Simulation summary

crystal, symmetry, system, experimental value, theory, remark, ionisation energy [eV]
ZrO2, Pca21, "(100) surface, 5.3 Å film", -, HSE06@PBE, -, 8.55
zinc-blende indium(III) phosphide, F-43m, "(110) surface, 16.6 Å film", "ionisation energy = 5.68 eV (single crystal, (110) face, photoelectric threshold)", DFT (PBE), -, 5.04
GaAl2N3, -, "(010)-oriented film, about 14 Å thick ({110} on the underlying cubic axes), with In for the outermost Al", -, DFT (LDA), -, 4.93
tin(IV) sulfide, Fd-3m, "(001) surface, 7.9 Å film", "SnS2 (2H polytype, hexagonal layered, P-3m1): ionisation energy = 6.44 eV (single crystal, (001) face, 300 K, XPS valence band and secondary electron cut-off)", DFT (PBE), -, 6.00
HfSnS4, Imma, "(110) surface, 10.2 Å film", -, DFT (PBEsol), -, 6.23
fluorite cadmium(II) fluoride, Fm-3m, "(111) surface, 15.8 Å film", "CdF2 (Fm-3m): ionisation energy = 11.7 eV (photoemission threshold, Ar-sputtered and annealed surface, UPS)", RPBE, -, 8.09
BiSbS3, -, sheet, -, HSE06@PBE, doubtful, 6.05
CdZn4S5, R3m, "(11-20) surface, 7.7 Å film", -, DFT (PBE), -, 6.09
cesium lead tribromide, I4/mcm, "(100) surface, 12.2 Å film", "CsPbBr3 (orthorhombic perovskite, Pnma): ionisation energy = 5.3 eV (polycrystalline film, measured in air, photoelectron spectroscopy in air)", DFT (PBEsol), -, 5.83
GaAl2P2As, Imm2, "(010) surface, 3.9 Å film", -, r2SCAN+D3(BJ), -, 5.85
m-hafnium dioxide, -, "(001) surface, 7.8 Å film", -, DFT (PBEsol), "doubtful: the cells may differ in a second way, such as a distortion that only some of them made, so their differences needn't come from the stated change", 7.25
BaCd2Sb2, P-3m1, "(11-20) surface, 4.9 Å film", -, PBE+D4, -, 4.14
wurtzite cadmium(II) telluride, -, "(10-10) surface, 8.1 Å film", CdTe (F-43m): ionisation energy = 5.72 eV, hybrid DFT (HSE06), -, 5.82
tin(II) sulfide, Pnma, "(110) surface, 5.6 Å film", "SnS (Pnma): ionisation energy = 4.71 eV (single crystal, 300 K, XPS)", WC, -, 5.03
SnGeSb4Te8, C2/m, "ultrathin sheet, 2 layers", -, HSEsol, -, 4.82
Ga5PAs2Sb2, R3m, "(11-20) surface, 6.2 Å film", -, DFT (PBEsol), -, 4.91